First-principles data

We ran r²SCAN on RuSi2O6 (space group P21) and found that its volume is 13 Å³/atom.
We ran r²SCAN on Sr4O6S2 (space group P1, No. 1) and found that its volume is 18 Å³/atom.
We ran r²SCAN on ZrGa2O3 (space group P21/c, No. 14) and found that its volume is 14 Å³/atom.
When NiCu3O4 (space group P-1, No. 2) is calculated with r2SCAN+U, the volume is 10 Å³/atom.
We ran r2SCAN+U on ZrNiMgO4 (space group P2/c, No. 13) and found that its volume is 11 Å³/atom.
We ran r2SCAN+rVV10 on AuNaTe (space group P63/mmc, No. 194) and found that its volume is 26 Å³/atom. Experiment gives it a volume of 25.54 Å³/atom (diffraction).
We ran r2SCAN+rVV10 on defect stannite Ga2ZnSe4 and found that its volume is 24 Å³/atom.
We ran r2SCAN+rVV10 on Zr3CO4 (space group R-3m, No. 166) and found that its volume is 12 Å³/atom.
When Ga6Mn2P (space group I4/mcm, No. 140) (spin-restricted) is calculated with r²SCAN, the volume is 16 Å³/atom.
When Cu2Ru5Hf (space group P3, No. 143) (spin-restricted) is calculated with r²SCAN, the volume is 14 Å³/atom.
We ran PBEsol on AlV4C4 (space group I4/m, No. 87) and found that its volume is 10 Å³/atom.
When FeSrSi2O6 (space group Ama2, No. 40) is calculated with r2SCAN+U, the volume is 14 Å³/atom.
We ran r2SCAN+rVV10 on AuCoCuSe3 (space group P21/m, No. 11) and found that its volume is 19 Å³/atom.
We ran r2SCAN+rVV10 on SnSr2C3 (space group C2/m, No. 12) and found that its volume is 22 Å³/atom.
When MnAl2 (space group P4/mmm) (no spin) is calculated with r²SCAN, the volume is 15 Å³/atom.
We ran r²SCAN on V2AuGe (space group C2/c) and found that its volume is 16 Å³/atom.
When ordered Cd0.4Zn0.6O (space group Cmc21, No. 36) is calculated with r²SCAN, the volume is 12 Å³/atom.
When Ca5Fe2C8O24 (space group P1, No. 1) is calculated with r²SCAN, the volume is 12 Å³/atom.
When Ba3Fe2Sc2Si2O5 (space group I4/mmm) is calculated with r²SCAN, the volume is 17 Å³/atom.
When HfLa2O5 (space group C2/c, No. 15) is calculated with r²SCAN, the volume is 14 Å³/atom.
When CuMn3Po4 (space group P4/nmm, No. 129) is calculated with r²SCAN, the volume is 31 Å³/atom.
When AgSbTeS (space group Pnma, No. 62) is calculated with vdW-DF3-opt2, the volume is 28 Å³/atom.
We ran r²SCAN on FeHf6Sb2 (space group P-62m, No. 189) and found that its volume is 21 Å³/atom.
When VSr2O4F (space group P-1, No. 2) is calculated with r²SCAN, the volume is 15 Å³/atom.